C6H24F2N12O10P2 (P1): calculated and measured properties

Volume
- calculated, r2SCAN+rVV10: 8.79 Å³/atom
- expt.: 9.43 Å³/atom (297 K, diffraction)